{"compound": "CoPtCu4Al", "space_group": "Pm", "method": "PBEsol", "average volume per atom [A^3/atom]": 12.3}
{"compound": "ZrSb", "space_group": "Cmcm", "method": "PET-OMat-S (machine-learned potential)", "average volume per atom [A^3/atom]": 23.8}
{"compound": "ordered Cd0.8Zn0.2S", "space_group": "Imm2", "method": "PBEsol", "average volume per atom [A^3/atom]": 23.6}
{"compound": "NaCNS", "space_group": "Pnma", "method": "HSE06", "average volume per atom [A^3/atom]": 19.6, "observed": "volume = 19.36 Å³/atom (diffraction)"}
{"compound": "CdAl4As4Se", "space_group": "Cm", "method": "MACE-MPA-0 (machine-learned potential)", "average volume per atom [A^3/atom]": 24.4}
{"compound": "K2SrZn2S4", "space_group": "C2/m", "method": "PET-OMat-S (machine-learned potential)", "average volume per atom [A^3/atom]": 26.4}
{"compound": "TiRhPtAu", "space_group": "I-4m2", "method": "PBEsol", "average volume per atom [A^3/atom]": 15.0}
{"compound": "Ca2Zn3", "space_group": "P4/mbm", "method": "SevenNet-0 (machine-learned potential)", "remark": "doubtful: it relaxed to a cell whose proportions differ from the given one's by over 8%", "average volume per atom [A^3/atom]": 23.6}
{"compound": "ordered AgZnAl0.75Ga0.25Te3", "space_group": "P1", "method": "HSE06", "average volume per atom [A^3/atom]": 30.3}
{"compound": "Lu2MoO6", "space_group": "I-42m", "method": "PET-MAD-S 1.6 (machine-learned potential)", "average volume per atom [A^3/atom]": 13.4}
{"compound": "CsAcS2", "space_group": "R3m", "method": "r2SCAN", "average volume per atom [A^3/atom]": 35.3}
{"compound": "Au3Mg2Cu2", "space_group": "I4mm", "method": "r2SCAN", "average volume per atom [A^3/atom]": 16.0}